* ScNaF₄ [R3̄m], +0.8% uniaxial strain along [0001]: PET-MAD-S 1.6 (machine-learned potential) cell volume per atom 12 A^3/atom [experimental value: unstrained ScNaF4 (P31): volume 12.50 Å³/atom (293 K, diffraction)]